When trigonal GeSi11 (P3m1) is calculated with DFT-LDA, the calculated widest band gap in the vicinity of the Fermi level is 0.347 eV and the calculated E_LUMO − E_HOMO is 0.347 eV. We ran optB88-vdW on hexagonal MoSSe (P-6m2) and found that its calculated widest band gap in the vicinity of the Fermi level is 0.584 eV and its calculated E_LUMO − E_HOMO is 0.584 eV. Measurements on MoSSe (P3m1) find an optical gap of 1.68 eV (film, 1 layer, photoluminescence). When monoclinic ScGa2Al3N6 (Cm) is calculated with GGA-PBEsol, the calculated widest band gap in the vicinity of the Fermi level is 2.988 eV and the calculated E_LUMO − E_HOMO is 2.988 eV. When a chlorine atom occupying an oxygen lattice site (site 1 of 2) in rhombohedral GaAlO3 (R32) (1 in 24) is calculated with GGA-PBE, the calculated widest band gap in the vicinity of the Fermi level is 3.514 eV and the calculated E_LUMO − E_HOMO is 0.000 eV. In experiments on GaAlO3 (alloy, R-3c), the band gap is 6.45 eV (film, XPS energy-loss onset). When monoclinic Ge2SiN4 (P2_1/m) is calculated with GLLB-SC, the calculated widest band gap in the vicinity of the Fermi level is 4.711 eV and the calculated E_LUMO − E_HOMO is 4.711 eV. When a neutral Ge interstitial in HfGeSi4N8 (I-4) (28-atom cell) is calculated with HSE06@PBE, the calculated widest band gap in the vicinity of the Fermi level is 1.257 eV and the calculated E_LUMO − E_HOMO is 1.257 eV. We ran r²SCAN on a neutral Ge vacancy (site 2 of 2) in Ti4Pt4Ge3Si (Amm2) (24-atom cell) and found that its calculated widest band gap in the vicinity of the Fermi level is 0.240 eV and its calculated E_LUMO − E_HOMO is 0.000 eV. We ran r²SCAN on a bismuth atom occupying a germanium lattice site in α-cristobalite germanium oxide (1 in 8) and found that its calculated widest band gap in the vicinity of the Fermi level is 2.026 eV and its calculated E_LUMO − E_HOMO is 0.786 eV. Experiment gives undoped GeO2 (rutile, P42/mnm) a band gap of 4.68 eV (10 K, optical absorption). When C substituting for N (site 1 of 8) in GeSi5N8 (Pm) (1 in 24) is calculated with GGA-PBE, the calculated widest band gap in the vicinity of the Fermi level is 2.647 eV and the calculated E_LUMO − E_HOMO is 0.890 eV. When α-quartz SiO2 (P3221) is calculated with DFT-LDA, the calculated widest band gap in the vicinity of the Fermi level is 6.657 eV and the calculated E_LUMO − E_HOMO is 6.657 eV. In the lab, it shows a band gap of 9.0 eV (quartz, approximate). We ran GGA-PBE on a neutral lithium vacancy (6-fold site) in rhombohedral Li4NI (R-3m) (24-atom cell) (remark: doubtful) and found that its calculated widest band gap in the vicinity of the Fermi level is 1.798 eV. When full-Heusler TaFe2Al (Fm-3m) is calculated with r2SCANh, the calculated widest band gap in the vicinity of the Fermi level is 1.707 eV and the calculated E_LUMO − E_HOMO is 1.707 eV. When a neutral Ag interstitial in Li3Ag3Cl5Br (P3m1) (36-atom cell) is calculated with PBE+D3, the calculated widest band gap in the vicinity of the Fermi level is 1.185 eV and the calculated E_LUMO − E_HOMO is 0.000 eV. When orthorhombic tungstic oxide (Cmcm) is calculated with MS2, the calculated widest band gap in the vicinity of the Fermi level is 1.611 eV and the calculated E_LUMO − E_HOMO is 1.611 eV. In the lab, WO3 (P21/c) shows a band gap of 2.7 eV. We ran GGA-PBEsol on a silicon atom occupying a phosphorus lattice site (next to 2 Ga and 2 In) in orthorhombic InGa2P3 (Imm2) (under -1% of biaxial strain in the (001) plane (on the ordered crystal's own axes), 6.67% Si) and found that its calculated widest band gap in the vicinity of the Fermi level is 1.081 eV and its calculated E_LUMO − E_HOMO is 0.000 eV. We ran HSE on trigonal LiScS2 (P3m1) and found that its calculated widest band gap in the vicinity of the Fermi level is 1.565 eV and its calculated E_LUMO − E_HOMO is 1.565 eV. When orthorhombic Mg2CdZnO4 (Pmm2) is calculated with GGA-PBEsol, the calculated widest band gap in the vicinity of the Fermi level is 1.276 eV and the calculated E_LUMO − E_HOMO is 1.276 eV. We ran HSE on Hf3ZrO8 (Pmm2) and found that its calculated widest band gap in the vicinity of the Fermi level is 6.134 eV and its calculated E_LUMO − E_HOMO is 6.134 eV. We ran GGA-PBEsol on fluorite-type strontium difluoride and found that its calculated widest band gap in the vicinity of the Fermi level is 6.893 eV and its calculated E_LUMO − E_HOMO is 6.893 eV. We ran GGA-PBE on P substituting for C in a sheet of C (1 in 32) and found that its calculated widest band gap in the vicinity of the Fermi level is 0.401 eV and its calculated E_LUMO − E_HOMO is 0.151 eV. When a neutral hydrogen interstitial in orthorhombic PbAl2S4 (Cccm) (28-atom cell) is calculated with r²SCAN, the calculated widest band gap in the vicinity of the Fermi level is 1.863 eV and the calculated E_LUMO − E_HOMO is 0.572 eV. We ran GGA-PBEsol on a cadmium atom occupying a silver lattice site in B1 silver(I) chloride (1 in 16) and found that its calculated widest band gap in the vicinity of the Fermi level is 0.546 eV and its calculated E_LUMO − E_HOMO is 0.000 eV. Experimentally, undoped AgCl (rock-salt, Fm-3m) has a band gap of 3.2 eV (300 K, indirect). We ran HSEsol on trigonal ZrSnO4 (P-3m1) and found that its calculated widest band gap in the vicinity of the Fermi level is 3.547 eV and its calculated E_LUMO − E_HOMO is 3.547 eV. We ran HSE on a thallium atom occupying a cadmium lattice site in a sheet of cadmium(II) iodide (1 in 12) and found that its calculated widest band gap in the vicinity of the Fermi level is 2.081 eV, its calculated E_LUMO − E_HOMO is 0.607 eV, its total magnetic moment per cell is 1 μB and its highest spin magnetic moment among all atomic sites is 0.257 μB.